Simulation summary

[G0W0 from r²SCAN] AlP (aluminum monophosphide) (P3̄m1): one-shot GW band gap = 1.81 eV; vs measured: AlP (F-43m): band gap 2.45 eV (300 K, indirect)
[G0W0 from r²SCAN] Mg₃W₂Mo₂N₈H₂ (P3̄m1): one-shot GW band gap = 1.21 eV
[G0W0 from r²SCAN] U₃V₂O₁₁(SeO₄)₃ (C2): one-shot GW band gap = 4.16 eV
[G0W0 from r²SCAN] triclinic tungstia (P1̄): one-shot GW band gap = 3.35 eV; vs measured: band gap 2.75 eV (triclinic delta)
[G0W0 from r²SCAN] BaBeO₂ (Cmce): one-shot GW band gap = 6.44 eV
[G0W0 from r²SCAN] Bi6MoO9Cl6 (P21/m): one-shot GW band gap = 2.23 eV
[G0W0 from r²SCAN] RbInW2O8 (C2/c): one-shot GW band gap = 5.18 eV
[G0W0 from r²SCAN] Ga₂Se₅ (C2/m): one-shot GW band gap = 1.82 eV
[G0W0 from r²SCAN] Cs6ZnAs2Te (R-3m): one-shot GW band gap = 2.05 eV
[G0W0 from r²SCAN] BiIn₃S₆ (C2/m): one-shot GW band gap = 1.93 eV
[G0W0 from r²SCAN] Nb₂Mo₂O₁₁ (Imm2): one-shot GW band gap = 3.68 eV
[G0W0 from r²SCAN] Cd2SCl2 (P-3m1): one-shot GW band gap = 3.50 eV
[G0W0 from r²SCAN] Hg₃Cd₄O₆(OH)Cl (C2/m): one-shot GW band gap = 2.43 eV
[G0W0 from r²SCAN] ScGaTeO6 (P321): one-shot GW band gap = 5.75 eV
[G0W0 from r²SCAN] CsH (Pm-3m): one-shot GW band gap = 4.90 eV; vs measured: CsH (Fm-3m): band gap 4.4 eV (at zero pressure)
[G0W0 from r²SCAN] GaV(P₂O₇)₂ (P2₁): one-shot GW band gap = 3.29 eV